Computed values

compound	symmetry	case	method	remark	result	experiment
Sr2RuAlO6	Fm-3m, #225	(001)-plane biaxial strain: +1.5%	HSE06	not the ground state	highest spin magnetic moment among all atomic sites 1.779 μ_B; strain energy 5.166 meV per atom; average in-plane stress (σ_xx + σ_yy)/2 (tensile > 0) 4.729 GPa	-
ilmenite magnesium metastannate	-	-	BLYP	-	average volume per atom 12 Å³/atom	-
Ni2In3	P-3m1, #164	(11-20)-plane biaxial strain: +1%	r2SCAN+rVV10	-	DOS within ~0.2 eV of E_F 0.309 states/eV per atom; strain energy 2.078 meV per atom; average in-plane stress (σ_xx + σ_yy)/2 (tensile > 0) 1.927 GPa	-
CsRbK2OI2	I4mm, #107	-	PBEsol	doubtful	orientationally averaged effective hole mass (harmonic average) 1.840 m_e	-
LaCu2Zn3	P6/mmm, #191	-	PBEsol	-	average volume per atom 16 Å³/atom	-
Ba2SbAsO7	Imma, #74	-	PBEsol	-	average volume per atom 14 Å³/atom	-
Sc2PbSnO6	R3	+3% biaxial strain in the (0001) plane	SevenNet-l3i5 (machine-learned potential)	-	strain energy 19.89 meV per atom; average in-plane stress (σ_xx + σ_yy)/2 (tensile > 0) 7.806 GPa	-
lead orthosilicate	I4/mmm, #139	-	HISS	-	average volume per atom 13 Å³/atom	Pb2SiO4 (C2): volume = 16.01 Å³/atom (diffraction)
LaPt2As2	I4/mmm, #139	-	HSE06	doubtful: it includes the strain energy of another functional's geometry	E_form -1.0 eV/atom	-
In4Se3S	R3m, #160	ε_biax = +2% in the (0001) plane, all other strains zero	r2SCAN+D3(BJ)	without LO-TO splitting	maximum zone-center phonon frequency (no LO-TO splitting) 253 cm^-1	-
Cs3RbN6Br2	P4, #75	-	PET-OMat-S (machine-learned potential)	-	lowest Γ-point phonon frequency excluding acoustic modes (imaginary reported as negative) 36.12 cm^-1	-
Er2PdAg	P4/mmm	-	PBEsol	-	net spin moment 1.2 μ_B/atom	-
Bi2SSeTe	P21/m, #11	-	revM06	-	calculated minimum direct band gap 2.337 eV	-
Cd4Mg3Se2Te5	R3m	-	PBEsol	-	calculated band gap E_g 0.6 eV	-
HfAl2Mn3	P4/mmm	+5.4% shear strain between [100] and [001]	PBEsol+DMFT	-	calculated band gap E_g 0.0 eV	-
Ba2ZrTiN4	I-4	-	HSE06	-	calculated minimum direct band gap 3.136 eV	-
Zn4InGaO7	P63/mmc, #194	-	HSE06	-	calculated minimum direct band gap 2.794 eV	-
delafossite PtCoO2	-	(10-10)-plane biaxial strain: +3%	OFR2	doubtful: the average over energy may be far from the value at the Fermi level itself, and can even change the other way	DOS within ~0.2 eV of E_F 0.263 states/eV per atom	-
Au2GeSSe2	Cmc21, #36	-	PET-OMat-S (machine-learned potential)	doubtful: it relaxed to a cell whose proportions differ from the given one's by over 8%	lowest Γ-point phonon frequency excluding acoustic modes (imaginary reported as negative) 25.80 cm^-1	-
ZnGa6SnN8	P-42m, #111	-	HSE06	-	calculated band gap E_g 2.1 eV	-
PtNi3Al4	Im-3m, #229	-	LDA	-	E_form -0.7 eV/atom	-
SnSi5N8	Pm, #6	-	PBEsol	-	electron effective mass 0.51 m_e	-
LiTaRuSn	F-43m, #216	-	WC	-	orientationally averaged effective hole mass (harmonic average) 0.624 m_e	-
LaPt3P	P4mm, #99	-	OFR2	-	DOS within ~0.2 eV of E_F 0.574 states/eV per atom	-
Ti4SnPN2	P-6m2, #187	-	PBEsol	-	electron-phonon resistivity at 300 K 26 uOhm cm	-
Mg2ZnSTe2	Imm2	-	PET-OMat-S (machine-learned potential)	-	E_form -0.8 eV/atom	-
LaScAuSi2	I-4m2, #119	-	PBEsol	-	average volume per atom 20 Å³/atom	-
Hf3SSe5	P31m, #157	-	LDA	doubtful: it includes the strain energy of another functional's geometry	E_form -1.4 eV/atom	-
Cu2CdVS2Se2	Fmm2, #42	at the lattice parameters of Cu2CdSnS2Se2	r2SCAN	-	DOS within ~0.2 eV of E_F 0.413 states/eV per atom; spin polarization near the Fermi level 96.08 %; highest spin magnetic moment among all atomic sites 1.424 μ_B	-
lithium hexafluorotantalate	Fm-3m, #225	at the lattice parameters of LiVF6	r2SCAN	-	static ε_r 5	-
strontium dialuminate	C2/c, #15	-	PBEsol	-	average volume per atom 13 Å³/atom	volume = 13.03 Å³/atom (diffraction)
silicon carbide	Imm2, #44	-	HSE06	-	calculated band gap E_g 1.4 eV	SiC (4H, P63mc): band gap = 3.2 eV (indirect)